DFT results

Q: What does MACE-MPA-0 (machine-learned potential) give for AlScNAs [P3m1, No. 156]?
A: The shear modulus (VRH average) is 17.75 GPa, the modulus of elasticity (Hill average) is 49.76 GPa, the C11 is 135.1 GPa, the C12 is 91.95 GPa, the C13 is 62.61 GPa and the C33 is 89.82 GPa.

Q: What does PBEsol give for AlBNAs [R3m]?
A: The shear modulus (VRH average) is 104.1 GPa, the modulus of elasticity (Hill average) is 254.4 GPa, the C11 is 338.7 GPa, the C12 is 71.87 GPa and the C13 is 50.09 GPa.

Q: What does PET-OMat-S (machine-learned potential) give for NiAg [P3̄m1, No. 164]?
A: The shear modulus (VRH average) is 36.55 GPa, the modulus of elasticity (Hill average) is 99.90 GPa, the C11 is 187.1 GPa, the C12 is 115.0 GPa, the C13 is 80.85 GPa and the C33 is 196.6 GPa.

Q: What does r²SCAN give for RbO₃Cl [R3m, No. 160] (at the lattice parameters of RbO₃Br)?
A: The shear modulus (VRH average) is 10.04 GPa, the modulus of elasticity (Hill average) is 25.08 GPa, the C11 is 33.49 GPa, the C12 is 9.92 GPa and the C13 is 11.70 GPa.

Experimentally, AlAs (F-43m) has a shear modulus of 42.4 GPa, a Young's modulus of 116 GPa, a C11 of 120.5 GPa (cubic, 298 K), a C12 of 57.5 GPa (zincblende) and a C44 of 57.2 GPa (zinc blende, 300 K).
Task: estimate the PET-OMAD-S (machine-learned potential) result for zinc-blende AlAs.
Answer: shear modulus (VRH average) 36.71 GPa, modulus of elasticity (Hill average) 93.23 GPa, C11 99.95 GPa, C12 51.20 GPa, C44 48.32 GPa and highest zone-center phonon frequency of the computed cell 373.7 cm^-1

Q: What does PET-OMAD-S (machine-learned potential) give for TiWTaAl [F-43m]?
A: The shear modulus (VRH average) is 42.47 GPa, the modulus of elasticity (Hill average) is 117.5 GPa, the C11 is 184.5 GPa, the C12 is 158.2 GPa, the C44 is 88.07 GPa and the Hill-averaged Poisson ratio is 0.383.

Task: estimate the PET-OMAD-S (machine-learned potential) result for ordered Cd₀.₅Zn₀.₅Se [P3m1, No. 156].
Answer: shear modulus (VRH average) 19.68 GPa, modulus of elasticity (Hill average) 52.79 GPa, C11 79.94 GPa, C12 43.51 GPa, C13 37.82 GPa and C33 100.9 GPa

Q: What does PBEsol give for ordered In₀.₅Ga₀.₅N [R3m, No. 160]?
A: The shear modulus (VRH average) is 70.04 GPa, the modulus of elasticity (Hill average) is 182.7 GPa, the C11 is 263.1 GPa, the C12 is 101.4 GPa and the C13 is 88.75 GPa.

Task: estimate the PET-OMAD-S (machine-learned potential) result for InB₃P₄ [P4̄m2, No. 115].
Answer: shear modulus (VRH average) 73.46 GPa, modulus of elasticity (Hill average) 184.5 GPa, C11 220.8 GPa, C12 52.85 GPa, C13 90.20 GPa and C33 229.7 GPa

Task: estimate the PET-OMAD-S (machine-learned potential) result for Rb2HgO2 [I4/mmm].
Answer: shear modulus (VRH average) 12.36 GPa, modulus of elasticity (Hill average) 32.24 GPa, C11 35.44 GPa, C12 17.22 GPa, C13 20.39 GPa and C33 75.29 GPa

In experiments on MgKF3 (Pm-3m), the shear modulus is 48.8 GPa, the C11 is 138.5 GPa (298 K, ultrasonic pulse superposition), the C12 is 43.6 GPa, the C44 is 50 GPa (298 K, ultrasonic pulse superposition) and the Poisson's ratio is 0.234 (perovskite, single crystal, 298 K, Hill average of single-crystal constants, ultrasonic pulse).
Task: estimate the PBEsol result for perovskite MgKF₃.
Answer: shear modulus (VRH average) 47.95 GPa, modulus of elasticity (Hill average) 118.5 GPa, C11 142.1 GPa, C12 41.04 GPa, C44 46.30 GPa and Hill-averaged Poisson ratio 0.236

Task: estimate the PBEsol result for MgHgSe2 [R3m].
Answer: shear modulus (VRH average) 14.32 GPa, modulus of elasticity (Hill average) 39.14 GPa, C11 75.51 GPa, C12 41.20 GPa and C13 33.88 GPa